We ran DFT (PBEsol) on orthorhombic O4 Ti1 V1 (space group Cmmm) (biaxial ε∥ = -2.4%, (100) plane) and found that its density of states within about 0.2 eV of the Fermi energy is 0.436 states/eV per atom, its spin polarization around the Fermi energy is 91.59 %, its maximum local spin moment is 0.897 Bohr magnetons, its elastic strain energy is 24.00 meV atom⁻¹ and its ⟨σ∥⟩ (tension positive) is -16.35 GPa. We ran DFT (PBE) on rhombohedral Al1 In1 O3 (space group R32) (biaxial ε∥ = -3.6%, (10-10) plane) (remark: doubtful) and found that its directionally averaged hole effective mass (harmonic mean) is 1.532 m_e. When trigonal Cd2 Mg1 O6 Zn3 (space group P3m1) is calculated with DFT-LDA (remark: doubtful: the gap is so narrow that the bands may be inverted), the directionally averaged hole effective mass (harmonic mean) is 0.412 m_e. When CSi3 (space group Fmm2) is calculated with r2SCAN meta-GGA, the density of states within about 0.2 eV of the Fermi energy is 0.246 states/eV per atom and the ⟨vF⟩ is 6.414 10⁵ m/s. When a 2D sheet of As1 Br1 Zr1 (uniaxially strained in-plane by +2.4%, normal to a shortest lattice vector) is calculated with DFT (PBEsol) (remark: doubtful), the ionization potential is 5.19 eV. We ran DFT (PBE) on hexagonal Cu1 Hf5 Sn3 (space group P6_3/mcm) (+2.4% axial strain in the [0001] direction) and found that its calculated Eg is 0.00 eV. We ran RPBE on trigonal magnesium germanium nitride (space group P3m1) and found that its elastic stiffness coefficient c44 is 51.59 GPa. When rhombohedral Cd1 Hg1 S1 Se1 (space group R3m) (under uniaxial strain of -1.5% in the [0001] direction, other dimensions fixed) is calculated with r2SCAN meta-GGA, the lowest optical-branch frequency at the BZ center (negative for an imaginary mode) is 23.37 1/cm. When TiIr3O8 (space group C2/m) (at 10 GPa) is calculated with vdW-DF, the density of states within about 0.4 eV of the Fermi energy is 0.423 states/eV per atom. Experiment gives YN (Fm-3m) a volume of 14.50 Å³/atom (diffraction). When rock-salt YN (space group Fm-3m) is calculated with SCAN, the V/N is 14.6 A^3/atom. As measured, TiGe2 (Fddd) has a volume of 15.97 Å³/atom (diffraction). When C54 titanium digermanide is calculated with r2SCAN meta-GGA, the V/N is 15.8 A^3/atom. We ran DFT (PBE) on orthorhombic O6 Sb2 Sc1 Ti1 (space group Pmm2) and found that its magnetization M is 0.04 μ_B/atom. When TiC (space group Fm-3m) (on the lattice of HfC) is calculated with DFT-LDA (remark: without LO-TO splitting), the highest Γ-point phonon frequency is 337 1/cm. In experiments on unstrained Ba1 Cu1 (P63/mmc), a = 4.499, c = 16.25 Å. We ran DFT (PBE) on hexagonal Ba1 Cu1 (space group P6_3/mmc) (biaxial ε∥ = +2.4%, (11-20) plane) and found that its lattice parameter a is 4.564 Å, its unit-cell edge length c is 17.05 Å, its mass per unit volume is 4.415 g/cc, its mean nearest-neighbour distance is 2.964 Å, its shortest Ba nearest-neighbour distance is 3.334 Å and its distance from Ba to its farthest first-shell neighbor is 3.393 Å. When hexagonal N2 Ru1 Ta1 (space group P-6) is calculated with rev-vdW-DF2, the V/N is 11.1 A^3/atom. We ran MACE-MPA-0 (machine-learned potential) on trigonal Pb7 Si4 Sn5 (space group P3m1) and found that its E_form is 0.29 eV/atom.